First-principles data

CrCoCuPb (F-43m) by GGA-PBEsol -> formation energy per atom 0.5 eV/atom
wurtzite zinc monoselenide, (0001) biaxial strain, ε = -1.5% by GGA-PBEsol -> out-of-plane strain normal to (0001) 0.932 %
Hf4Al3C6 (P63/mmc) by r2SCAN meta-GGA -> mean density of states in a window of roughly ±0.4 eV centred on E_F 0.076 states/eV per atom
TiMoN2 (P-6) by PET-OMat-S (machine-learned potential) -> elastic constant C44 129.3 GPa, Poisson's ratio (Voigt–Reuss–Hill average) 0.287, longitudinal wave velocity of the polycrystalline aggregate 8.085 km s⁻¹, polycrystalline transverse sound velocity 4.416 km s⁻¹, θ_D from elastic constants 669.0 K
HfNi12Ga3 (P4/mmm), (001) biaxial strain, ε = +2% by PET-OMat-S (machine-learned potential) -> average volume per atom 12 A^3/atom
ordered Y3In0.5Al0.5N4 (C2/m) by GGA-PBE (remark: doubtful: it includes the strain energy of another functional's geometry) -> formation energy per atom -1.3 eV/atom
WCrSe6 (P4/mmm) by GGA-PBE -> mean density of states in a window of roughly ±0.2 eV centred on E_F 0.949 states/eV per atom, spin polarization near E_F 39.68 %, maximum atom-resolved spin moment 2.557 Bohr magnetons
Fe4Pd (R-3m) by BLYP -> mean density of states in a window of roughly ±0.2 eV centred on E_F 0.917 states/eV per atom, spin polarization near E_F -68.31 %, maximum atom-resolved spin moment 2.718 Bohr magnetons
Mo2CoS4 (C2/m), (010) biaxial strain, ε = -1% by GGA-PBE -> mean density of states in a window of roughly ±0.2 eV centred on E_F 0.534 states/eV per atom, strain energy per atom 2.471 meV atom⁻¹, mean in-plane stress (negative in compression) -2.533 GPa
ScBN2 (P3m1) by GGA-PBE -> relative permittivity ε_r (electronic contribution, averaged over directions) 7.620, directionally averaged long-wavelength refractive index 2.760, birefringence (n_e − n_o) -0.170
anatase-type tin(IV) oxide by MACE-MPA-0+D3(BJ) (machine-learned potential) (remark: without LO-TO splitting) -> highest-frequency Γ mode without LO–TO splitting 646 cm⁻¹; vs measured: SnO2 (rutile, P42/mnm): highest zone-centre phonon 776 cm⁻¹ (B2g Raman)
B2 NiTi by GGA-PBEsol -> density ρ 6.759 g cm⁻³, mean NN distance 2.571 Å, unit-cell edge length a 2.969 Å, avg. NN distance at the Ti site (8 neighbors) 2.571 Å; vs measured: density 6.5 g/cm³ (β), a = 3.01 Å (A2, probably ordered as B2 type)
NbW2C2N (P3m1) by DFT-LDA -> formation energy per atom -0.6 eV/atom
ordered Sn0.75Ge0.25 (C2/m) by GGA-PBEsol -> average volume per atom 25 A^3/atom
WS2, sheet by GGA-PBE -> electron affinity χ 3.9 eV
CoZn (P-6m2), (0001) biaxial strain, ε = +0.75% by r2SCAN meta-GGA -> net magnetic moment μ 0.9 Bohr magnetons per atom
RbMg4ScAs4 (P2/m) by PET-OMat-S (machine-learned potential) -> average volume per atom 24 A^3/atom
Mg2Pt (P6222) by GGA-PBEsol -> formation energy per atom -0.7 eV/atom; vs measured: Mg2Pt (I4/mcm): formation enthalpy -195.6 kJ/mol (powder, 298 K, solution calorimetry in tin)
stannite Cu2HgGeS4 (I-42m), (001) biaxial strain, ε = +1% by GGA-PBEsol -> average volume per atom 20 A^3/atom; vs measured: unstrained Cu2HgGeS4 (I-42m): volume 19.84 Å³/atom (diffraction)
InGa3P3As (Amm2) by r²SCAN+D3(BJ)-ATM -> average volume per atom 22 A^3/atom
Bh CoPt, at 8 GPa by DFT-LDA -> mean density of states in a window of roughly ±0.2 eV centred on E_F 0.977 states/eV per atom, average band velocity magnitude at E_F 3.691 10⁵ m/s, spin polarization near E_F -62.35 %, maximum atom-resolved spin moment 1.828 Bohr magnetons; vs measured: CoPt (CuAuI type, P4/mmm) at ambient pressure: ordered moment 1.6 μB (for Co, ordered)
CdZn5S5Se (P3m1), (11-20) biaxial strain, ε = -1% by PBE+D3 -> strain energy per atom 1.600 meV atom⁻¹, mean in-plane stress (negative in compression) -1.241 GPa
CdSn5O6 (P4mm) by GGA-PBE (remark: doubtful: it includes the strain energy of another functional's geometry) -> formation energy per atom -1.1 eV/atom
SbB2As3 (P-6m2), (0001) biaxial strain, ε = +1% by PBE+D3(BJ) -> unit-cell edge length a 3.476 Å, c-axis length 24.26 Å, density ρ 4.817 g cm⁻³, out-of-plane strain normal to (0001) -0.194 %